First-principles data

tetragonal MgCdZn₂Te₄ (P4̄2m, no. 111) | PBEsol | volume per atom: 30.7 Å^3/atom
orthorhombic Ca₂ThS₄ (Cmmm, no. 65), -3% axial strain in the [001] direction | PET-MAD-S 1.6 (machine-learned potential) | volume per atom: 27.3 Å^3/atom
trigonal YScCu₂Ga₂ (P3̄m1, no. 164) | HSE06 | volume per atom: 18.1 Å^3/atom
rhombohedral Al₅N₂P₂Sb (R3m, no. 160) | PBEsol | volume per atom: 17.1 Å^3/atom
rhombohedral Au₂GeSb (R3m, no. 160) | PBEsol | volume per atom: 21.3 Å^3/atom
rhombohedral Rh₄SiP (R3̄m, no. 166) | PET-OMat-S (machine-learned potential) | volume per atom: 14.5 Å^3/atom
α-ThSi2-type LaGe₂ | PBEsol | volume per atom: 23.3 Å^3/atom
tetragonal Al₃PAs₂ (I4̄m2, no. 119), biaxial ε∥ = -2%, (001) plane | PBEsol | volume per atom: 21.6 Å^3/atom
FeCoNi2 (P4/mmm), +2% biaxial strain in the (001) plane | MACE-MPA-0 (machine-learned potential) | volume per atom: 11.4 Å^3/atom
tetragonal Mg₂SeTe (I4̄2d, no. 122), biaxial ε∥ = -1.5%, (100) plane | PBEsol | volume per atom: 29.3 Å^3/atom
H3F2 (P1), at 3 GPa | PET-OMAD-S+D3(BJ) (machine-learned potential) | volume per atom: 8.4 Å^3/atom
rhombohedral KLaIn₂Br₆ (R3, no. 146) | PBEsol | volume per atom: 38.6 Å^3/atom
beta-BeO, biaxial ε∥ = +1.5%, (110) plane | MACE-MPA-0 (machine-learned potential) | volume per atom: 7.4 Å^3/atom; vs lab value: unstrained BeO (P42/mnm): volume 6.97 Å³/atom (diffraction)
tetragonal MgLa₂TlN (P4/mmm, no. 123) | PBEsol | volume per atom: 23.2 Å^3/atom
tetragonal Li₂InGaSe₄ (I4̄, no. 82), under 1.5 GPa | r2SCAN | volume per atom: 23.9 Å^3/atom
tetragonal Hf₂CuRh (P4/mmm, no. 123) | r2SCAN | volume per atom: 17.0 Å^3/atom
rhombohedral Pd₂PtSe₆ (R3̄, no. 148) | rVV10 | volume per atom: 21.3 Å^3/atom
triclinic Al₄Te₃SeAt₄ (P1, no. 1) | rVV10 | volume per atom: 36.7 Å^3/atom
orthorhombic Sc₃SbSe₂ (Immm, no. 71), under 0.5 GPa | AM05 | volume per atom: 21.2 Å^3/atom
tetragonal Y₂S (P4/nmm, no. 129) | LDA | volume per atom: 24.3 Å^3/atom
monoclinic Na₃Ag₂AuF₆ (C2/m, no. 12), biaxial ε∥ = -0.8%, (001) plane | MS-PBEl | volume per atom: 16.0 Å^3/atom
orthorhombic In₂AlGaNSb₃ (Pmm2, no. 25) | r2SCAN | volume per atom: 26.4 Å^3/atom
YScIn2N4 (C2/m), +2.4% biaxial strain in the (001) plane | r²SCAN+rVV10 | volume per atom: 13.1 Å^3/atom
monoclinic SiSnO₄ (P2₁/c, no. 14) | PET-OMAD-S (machine-learned potential) | volume per atom: 9.8 Å^3/atom